{"compound": "ZrSiS", "space_group": "P4/nmm", "method": "MACE-MPA-0+D3(BJ) (machine-learned potential)", "average volume per atom [Å3/atom]": 16.3, "lab value": "volume = 16.95 Å³/atom (diffraction)"}
{"compound": "Mg2AsI", "space_group": "R3m", "method": "DFT (r2SCAN)", "average volume per atom [Å3/atom]": 32.0}
{"compound": "Lu3Mn3Ga2Si", "space_group": "P-6, #174", "system": "spin polarization neglected", "method": "DFT (PBEsol)", "average volume per atom [Å3/atom]": 16.6, "lab value": "Lu3Mn3Ga2Si (P-62m): volume = 18.78 Å³/atom (diffraction)"}
{"compound": "SrMgS2", "space_group": "R-3m, #166", "system": "under uniaxial strain of -1% in the [11-20] direction", "method": "PET-MAD-S 1.6 (machine-learned potential)", "average volume per atom [Å3/atom]": 22.1}
{"compound": "LuScTa2Se8", "space_group": "Cm, #8", "system": "-1.5% (010) biaxial strain", "method": "DFT (PBE)", "average volume per atom [Å3/atom]": 27.1}
{"compound": "ScPb2BiO6", "space_group": "Imm2, #44", "method": "MACE-MPA-0+D3(BJ) (machine-learned potential)", "average volume per atom [Å3/atom]": 14.8}
{"compound": "CoNiSi2", "space_group": "Pmn2_1, #31", "system": "+2% (100) biaxial strain", "method": "DFT (PBE)", "average volume per atom [Å3/atom]": 12.0}
{"compound": "Ge3Si", "space_group": "P3m1", "system": "-0.75% biaxial strain in the (0001) plane", "method": "DFT (PBE)", "average volume per atom [Å3/atom]": 22.8}
{"compound": "ordered Mg0.75Zn0.25O", "space_group": "P4/mmm, #123", "method": "PBE+D3", "average volume per atom [Å3/atom]": 9.5}
{"compound": "RuIr2Si6", "space_group": "P-3m1, #164", "method": "DFT (PBEsol)", "average volume per atom [Å3/atom]": 15.1}
{"compound": "ordered GeS0.5Se0.5", "space_group": "P2_1/m, #11", "system": "+2.4% (001) biaxial strain", "method": "DFT (LDA)", "average volume per atom [Å3/atom]": 21.2}
{"compound": "ordered HgS0.8Se0.2", "space_group": "Immm, #71", "method": "DFT (PBE)", "average volume per atom [Å3/atom]": 22.2}